Computed values

* ilmenite NiTiO3 (space group R-3): LDA+U (remark: not the ground state) highest spin moment of any atom 1.657 Bohr magnetons [experimental value: ordered moment 2.25 μB (powder, for Ni, neutron diffraction)]
* (001)-oriented RbSe2Ti surface (space group C2/c, No. 15), t_film = 11.0 Å: GAM highest spin moment of any atom 0.981 Bohr magnetons
* Cl6Cs2TiTl (space group Fm-3m, No. 225): CAM-B3LYP highest spin moment of any atom 0.854 Bohr magnetons
* As3H4MnNS6 (space group R3, No. 146): r2SCAN+rVV10 highest spin moment of any atom 4.439 Bohr magnetons
* Mn3O4 (space group I41/a, No. 88): PBEsol+SOC highest spin moment of any atom 4.160 Bohr magnetons, maximum absolute m_orb over all atomic sites 0.003 Bohr magnetons [experimental value: Mn3O4 (hausmannite, I41/amd): ordered moment 3.05 μB (for Mn, 29 K, octahedral B site)]
* As2CuMn2O8 (space group P-1, No. 2): r2SCAN highest spin moment of any atom 4.302 Bohr magnetons
* (11-20)-oriented F6RuTl surface (space group R-3m, No. 166), t_film = 11.6 Å: HISS highest spin moment of any atom 1.976 Bohr magnetons
* CoC4N2H4Cl2 (space group Cmmm), sheet, 3 layers: r2SCAN+rVV10 highest spin moment of any atom 2.611 Bohr magnetons
* (11-20)-oriented F6FrRu surface (space group R-3m, No. 166), t_film = 4.1 Å: HSE06 highest spin moment of any atom 1.896 Bohr magnetons
* GdO4Sr2 (space group Pbam, No. 55): HISS highest spin moment of any atom 6.824 Bohr magnetons
* BaO8Si2U (space group Cmcm, No. 63), neutral H interstitial (H_{i}), 24 atoms/cell: PBEsol (remark: doubtful: differences from other cells or methods may come from unequal k-meshes, smearings or other settings) highest spin moment of any atom 0.594 Bohr magnetons
* EuH2C2O6 (space group Amm2, No. 38): GAM highest spin moment of any atom 6.274 Bohr magnetons
* MgMnO2 (space group P21/m, No. 11): r2SCAN+rVV10 highest spin moment of any atom 4.464 Bohr magnetons
* SrReF6 (space group Fm-3m), (110) surface, 9.2 Å film: r2SCAN+rVV10 highest spin moment of any atom 1.735 Bohr magnetons
* AgINi2O6 (space group R3, No. 146): WC (remark: doubtful: the moment doesn't fit the electron count, so bands are partly filled on this k-mesh) highest spin moment of any atom 1.298 Bohr magnetons
* Ac2MnO2Se2 (space group P-1, No. 2): PBEsol+U highest spin moment of any atom 4.545 Bohr magnetons
* MoSe2Te2V (space group P3m1, No. 156): HSEsol highest spin moment of any atom 1.290 Bohr magnetons
* YIr2O6 (space group P-31m), (11-20) surface, 7.8 Å film: LDA (remark: not the ground state; doubtful: the cells may differ in a second way, such as a distortion that only some of them made, so their differences needn't come from the stated change) highest spin moment of any atom 0.001 Bohr magnetons
* Al4As3InSb2 (space group Cm, No. 8), neutral In on the As site (InAs) (site 2 of 3), 30 atoms/cell: HLE16 highest spin moment of any atom 0.372 Bohr magnetons
* As2CuFe2H2O10 (space group P-1, No. 2): r2SCAN (remark: not the ground state) highest spin moment of any atom 4.034 Bohr magnetons
* Br2CoCrS2 (space group P21/m, No. 11), 2D sheet, 1-layer: rev-vdW-DF2 highest spin moment of any atom 2.826 Bohr magnetons
* Rb2SrCaAs2 (space group P-4m2), Si substituting for As, 1 in 8: r2SCAN+D3(BJ) (remark: doubtful: differences from other cells or methods may come from unequal k-meshes, smearings or other settings) highest spin moment of any atom 0.202 Bohr magnetons
* (001)-oriented CoLaO3 surface (space group Pnma, No. 62), t_film = 8.1 Å: HISS highest spin moment of any atom 1.897 Bohr magnetons
* blossite (Cu2O7V2), (010) face, t_film = 5.1 Å: r2SCAN (remark: not the ground state) highest spin moment of any atom 0.624 Bohr magnetons
* CuO3Si (space group Pmma, No. 51): LDA+U (remark: not the ground state) highest spin moment of any atom 0.694 Bohr magnetons
* CaMg6O8V (space group P4/mmm, No. 123): LDA (remark: doubtful: the moment doesn't fit the electron count, so bands are partly filled on this k-mesh) highest spin moment of any atom 2.911 Bohr magnetons
* (110)-oriented NiO4Ta surface (space group I41md, No. 109), t_film = 7.0 Å: PBEsol highest spin moment of any atom 0.778 Bohr magnetons
* Br6CdV2, 2D sheet: r2SCAN+rVV10 highest spin moment of any atom 2.705 Bohr magnetons
* (100)-oriented AgAu2Mn surface (space group I-4m2, No. 119), t_film = 4.0 Å: LDA highest spin moment of any atom 4.092 Bohr magnetons
* Sr3V2O8 (space group R-3m), Ir substituting for Sr (10-fold site), 1 in 6: PBEsol (remark: doubtful: differences from other cells or methods may come from unequal k-meshes, smearings or other settings) highest spin moment of any atom 1.728 Bohr magnetons
* wolframite-type O4ScTa, Li at the Sc position (LiSc), site fraction 1/4: LDA highest spin moment of any atom 0.636 Bohr magnetons
* GeMn4S8 (space group R-3m, No. 166): HISS highest spin moment of any atom 4.387 Bohr magnetons